DFT results

SrCu2In5 [Immm] by DFT-r2SCAN -> shear modulus 31.1 GPa, Young's modulus 79.0 GPa, Poisson ratio 0.27, density 7.14 g/cm³, hydrostatic bulk modulus 56.9 GPa, universal anisotropy index 0.14
α-magnesium sesquicarbide by DFT-r2SCAN -> shear modulus 49.4 GPa, Young's modulus 127 GPa, Poisson ratio 0.28, density 2.24 g/cm³, hydrostatic bulk modulus 94.4 GPa, universal anisotropy index 1.2 [observed: density = 2.21 g/cm³ (X-ray density); Mg2C3 (C2/m): bulk modulus = 103 GPa (powder, X-ray diffraction in a diamond anvil cell)]
LaTi₂Ir₂ [I4/mmm, No. 139] by DFT-r2SCAN -> shear modulus 31.8 GPa, Young's modulus 88.7 GPa, Poisson ratio 0.40, density 10.3 g/cm³, hydrostatic bulk modulus 142 GPa, universal anisotropy index 0.17
V₂Ru₅As [Pbam, No. 55] by DFT-r2SCAN -> shear modulus 121 GPa, Young's modulus 316 GPa, Poisson ratio 0.31, density 10.5 g/cm³, hydrostatic bulk modulus 274 GPa, universal anisotropy index 1.3
V₄Ir₅Zn [P4/mmm, No. 123] by DFT-r2SCAN -> shear modulus 126 GPa, Young's modulus 324 GPa, Poisson ratio 0.29, density 14.9 g/cm³, hydrostatic bulk modulus 259 GPa, universal anisotropy index 0.56
LaAuGa₂Al [Imm2, No. 44] by DFT-r2SCAN -> shear modulus 48.4 GPa, Young's modulus 123 GPa, Poisson ratio 0.27, density 8.13 g/cm³, hydrostatic bulk modulus 90.9 GPa, universal anisotropy index 0.23
SmTiO₃Cl [C2/m, No. 12] by DFT-r2SCAN -> shear modulus 41.0 GPa, Young's modulus 108 GPa, Poisson ratio 0.31, density 5.02 g/cm³, hydrostatic bulk modulus 92.9 GPa, universal anisotropy index 0.40
Zr₄GaSnN₂ [P6̄m2, No. 187] by DFT-r2SCAN -> shear modulus 87.7 GPa, Young's modulus 221 GPa, Poisson ratio 0.26, density 7.23 g/cm³, hydrostatic bulk modulus 152 GPa, universal anisotropy index 0.11
Sn5Se6 [C2/m] by r²SCAN+rVV10 -> shear modulus 21.7 GPa, Young's modulus 56.2 GPa, Poisson ratio 0.29, density 5.96 g/cm³, hydrostatic bulk modulus 45.4 GPa, universal anisotropy index 1.7
W₂FeB₂ [Immm, No. 71] by DFT-r2SCAN -> shear modulus 200 GPa, Young's modulus 496 GPa, Poisson ratio 0.24, density 14.3 g/cm³, hydrostatic bulk modulus 318 GPa, universal anisotropy index 0.31
BaAg₂ZnSn [Imm2, No. 44] by DFT-r2SCAN -> shear modulus 19.4 GPa, Young's modulus 51.9 GPa, Poisson ratio 0.34, density 7.17 g/cm³, hydrostatic bulk modulus 53.4 GPa, universal anisotropy index 1.3
Ba3Ga2 [Cmmm] by DFT-r2SCAN -> shear modulus 9.2 GPa, Young's modulus 23.6 GPa, Poisson ratio 0.28, density 4.54 g/cm³, hydrostatic bulk modulus 17.5 GPa, universal anisotropy index 1.9